Calculated properties

compound; symmetry; case; functional; remark; result; experimental value
Cu2CdO4; I4_1/amd; -; HSEsol; -; "computed largest energy gap near the Fermi level 2.191 eV; computed electronic gap between occupied and empty levels 2.191 eV"; -
ZrNb3C4; R-3m; (11-20) surface, 6.4 Å film; PBE; -; surface energy γ 3.04 J/m2; -
Ni8GeSi3; Pm; substitutional Co impurity at the Ni site (site 5 of 8), 1 of 16 replaced; PBEsol; -; "a 4.963 Å; cell parameter along the b axis 3.705 Å; c-axis length 7.052 Å; average distance from the dopant site to its 13 nearest neighbors 2.532 Å; change in cell volume per atom -0.197 %"; -
TaMoCN; P-6m2; neutral C vacancy, 32-atom cell, from the pure elements; PBEsol; -; ΔEf 1.49 eV; -
Sc9B3In2Sn; P-3m1; -; PBEsol; -; Sc3BIn–Sc3BSn mixing energy (Pm-3m endmembers as reference) -3.465 meV/atom; -
yttrium niobate; P2_1; (100) surface plane, film 5.1 angstroms in thickness; HSE06+D3(BJ)-ATM; -; computed Eg^dir 4.310 eV; bulk YNbO4 (monoclinic fergusonite, C2/c): band gap 4.56 eV (powder, 300 K, diffuse reflectance)
rock-salt SrTe; Fm-3m; (110) surface, 9.4 Å film; vdW-DF; doubtful: it includes the strain energy of another functional's geometry; surface energy γ 0.68 J/m2; -
Ga4AlN5; I-4; (100) surface, 14.1 Å film; PBEsol; -; conduction band minimum below the vacuum level 5.62 eV; -
CoNiSi2; Pmm2; (110) surface plane, film 6.6 angstroms in thickness; PBE; -; E_vac − EF 4.81 eV; -
KRb3Hg2O4; Amm2; -; SevenNet-l3i5 (machine-learned potential); -; bulk modulus B0 22 GPa; -
B11 TiAg; P4/nmm; (100) surface plane, film 8.6 angstroms in thickness; PBEsol; -; surface energy γ 1.84 J/m2; -
Sr3CrN3; P6_3/m; (0001) surface plane, film 7.9 angstroms in thickness; PBE; doubtful; surface energy γ 0.64 J/m2; -